Computed values

Crystal; Symmetry; System; Theory; Remark; Result; measured
ordered In0.5Ga0.5Se; -; isolated sheet; DFT-r2SCAN; doubtful; EA 4.10 eV; -
tetragonal Ti5B2Si; I4/mcm; -; DFT (LDA); -; volume per atom 12.7 Å³ per atom; -
In2GaAlO6; P-6m2; -1% biaxial strain in the (0001) plane; MACE-MPA-0 (machine-learned potential); -; volume per atom 11.5 Å³ per atom; -
monoclinic CrCoNa2F7; C2/m; -; PBE+U; -; volume per atom 13.2 Å³ per atom; CrCoNa2F7 (C2/c): volume 12.62 Å³/atom (diffraction)
rhombohedral Ag2SeP; R-3m; -; DFT-PBEsol; -; volume per atom 18.3 Å³ per atom; -
trigonal MoNbN2; P-3m1; +1.5% shear deformation between [1-100] and [0001]; PET-MAD-S 1.6 (machine-learned potential); -; "strain energy 1.903 meV per atom; τ 3.926 GPa"; -
ScAl2BSb4; P3m1; -; DFT-PBE; -; "theoretical density 4.352 g/cm^3; average nearest-neighbor distance 2.567 Å; unit-cell edge length a 4.216 Å; lattice constant c 14.79 Å; average first-shell bond length around the Sb site 2.622 Å"; -
monoclinic Lu2Si2O7; C2/m; -; PBE0@PBE; -; calculated band gap 7.42 eV; optical gap 7.15 eV (10 K, exciton peak in synchrotron VUV luminescence excitation)